DFT results

Within SevenNet-0 (machine-learned potential), Au1 Bi1 In1 (P4/nmm, no. 129) is found to have a bulk elastic modulus of 49 GPa.
As1 Ba1 Li1 (P-6m2, no. 187) (at 0.5 GPa) was studied in GGA-PBEsol, where its theoretical VBM–CBM gap equals 0.49 eV.
Within vdW-DF-cx, Ag1 Pd2 Sn1 (P-6m2, no. 187) is found to have an enthalpy of formation of -0.15 eV atom⁻¹.
Within WC, face-centered cubic palladium (+1.5% biaxial strain in the (001) plane) is found to have a product of resistivity and electron mean free path in the ab plane of 4.086 10⁻¹⁶ Ω m², a ρλ figure of merit for c-axis transport of 4.213 10⁻¹⁶ Ω m², a ΔE vs. the undeformed cell of 2.936 meV atom⁻¹ and a half-trace of the in-plane stress tensor (compression negative) of 1.939 GPa.
layered LiRhO2 (+0.8% uniaxial strain along [11-20]) was studied in GGA-PBEsol, where its min. optical phonon freq. at Γ (imag. as negative) equals 130.1 1/cm.
Ag1 F1 Sr1 Te1 (P4/nmm, no. 129) was studied in LDA, where its hole effective mass (harmonic mean over directions) equals 0.400 mₑ.
YGa2 (P6/mmm) was studied in GGA-PBEsol (remark: without LO-TO splitting), where its highest phonon wavenumber at q = 0 (without LO–TO splitting) equals 275 1/cm.
Within LDA (VWN), Cu1 Pt1 (P-6m2, no. 187) is found to have a theoretical VBM–CBM gap of 0.00 eV.
Within PET-OMAD-S (machine-learned potential), MoGe (P-6m2) is found to have a volume of 15.5 Å³ per atom.
Within GGA-PBEsol, A15 V3Sb is found to have a cell parameter a of 4.871 Å, a mass density of 7.891 g/cm3 and an average nearest-neighbor distance ⟨dNN⟩ of 2.507 Å. Measurements on V3Sb (Pm-3n) find a = 4.941 Å (A15).
Ta2Nb3 (R-3m) was studied in GGA-PBEsol (remark: without LO-TO splitting), where its highest phonon wavenumber at q = 0 (without LO–TO splitting) equals 191 1/cm.
zincblende boron monoarsenide was studied in GFN1-xTB (tight binding), where its electron effective mass equals 0.35 mₑ.
Within GGA-PBEsol, β-tin Si (I41/amd) is found to have a bulk elastic modulus of 115 GPa. In the lab, Si (diamond, Fd-3m) shows a bulk modulus of 99 GPa.
Mo1 N2 Ti1 (P-6m2, no. 187) was studied in GGA-PBE, where its enthalpy of formation equals -1.03 eV atom⁻¹.
ordered Sc0.5In0.5N (R3m, no. 160) (+1.6% biaxial strain in the (0001) plane) was studied in LDA, where its volume equals 14.8 Å³ per atom.
Within GGA-PBEsol, chalcopyrite lithium gallium ditelluride (remark: without LO-TO splitting) is found to have a highest phonon wavenumber at q = 0 (without LO–TO splitting) of 321 1/cm. Experiment gives it a highest zone-centre phonon of 340 cm⁻¹ (Raman and infrared spectra).